N-site C (C_N) in cubic Ge₃N₄ (germanium nitride) (I4̄3d, No. 220) (substitution level 1/16) was studied in PBE0@PBE, where its calculated largest energy gap near the Fermi level equals 2.899 eV, its calculated energy separation between the highest filled and lowest empty states equals 2.899 eV, its net magnetic moment of the simulation cell (spin only) equals 1 μ_B and its highest spin moment of any atom equals 0.236 μ_B.

Within r2SCAN, hexagonal SnC (tin carbide) (P6₃mc, No. 186) is found to have a calculated largest energy gap near the Fermi level of 1.032 eV and a calculated energy separation between the highest filled and lowest empty states of 1.032 eV.

O-site P (P_O) in stishovite (silica) (substitution level 1/16) was studied in PBE0@PBE (remark: doubtful), where its calculated largest energy gap near the Fermi level equals 2.896 eV. In the lab, undoped SiO2 (P42/mnm) shows an optical gap of 8.75 eV (single crystal, 290 K, optical absorption threshold).

Within r2SCANh+D4, triclinic Al₉Ga₃O₁₇N (P1, No. 1) (remark: doubtful) is found to have a calculated largest energy gap near the Fermi level of 3.091 eV.

As substituting for Se (site 8 of 9) in Cd10SSe9 (P1) (1 in 18) was studied in r2SCAN+D3(BJ) (remark: doubtful: the moment doesn't fit the electron count, so bands are partly filled on this k-mesh), where its calculated largest energy gap near the Fermi level equals 0.713 eV and its calculated energy separation between the highest filled and lowest empty states equals 0.000 eV.

Within r2SCAN0, a neutral Sb-on-Bi antisite (Sb_Bi) in monoclinic Ge₂BiSbTe₅ (Cm, No. 8) (cell size N_atoms = 36) (remark: doubtful) is found to have a calculated largest energy gap near the Fermi level of 1.129 eV and a calculated energy separation between the highest filled and lowest empty states of 1.129 eV.

Within PBE0@PBE, the neutral H interstitial (Hᵢ) in rock-salt thallium(I) bromide (Fm3̄m, No. 225) (cell size N_atoms = 32) is found to have a calculated largest energy gap near the Fermi level of 2.817 eV, a calculated energy separation between the highest filled and lowest empty states of 2.817 eV, a net magnetic moment of the simulation cell (spin only) of 1 μ_B and a highest spin moment of any atom of 0.225 μ_B. When undoped TlBr (CsCl type, Pm-3m) is measured, the band gap is 2.68 eV.

Sb4S4BrI3 (Pm) was studied in PBE+D3(BJ), where its calculated largest energy gap near the Fermi level equals 1.502 eV and its calculated energy separation between the highest filled and lowest empty states equals 1.502 eV.

A neutral Se vacancy in InGaSSe (P-6m2) (32-atom cell) was studied in HSE06, where its calculated largest energy gap near the Fermi level equals 1.097 eV and its calculated energy separation between the highest filled and lowest empty states equals 1.097 eV.

Al-site Cd (Cd_Al) in rhombohedral ordered Ga₀.₇₅Al₀.₂₅P (R3m, No. 160) (substitution level 1/4) was studied in r2SCAN, where its calculated largest energy gap near the Fermi level equals 1.649 eV and its calculated energy separation between the highest filled and lowest empty states equals 0.000 eV.

Within HSE06, a neutral As-site vacancy (V_As) in wurtzite aluminum arsenide (P6₃mc, No. 186) (cell size N_atoms = 36) is found to have a calculated largest energy gap near the Fermi level of 1.100 eV, a calculated energy separation between the highest filled and lowest empty states of 0.000 eV, a net magnetic moment of the simulation cell (spin only) of 1 μ_B and a highest spin moment of any atom of 0.131 μ_B. Experiment gives undoped AlAs (phase not stated) a band gap of 2.24 eV (4.2 K).

A neutral O-site vacancy (V_O) (site 2 of 2) in tetragonal TaKRb₂O₈ (I4̄2m, No. 121) (cell size N_atoms = 24) was studied in HSE06, where its calculated largest energy gap near the Fermi level equals 5.422 eV and its calculated energy separation between the highest filled and lowest empty states equals 5.422 eV.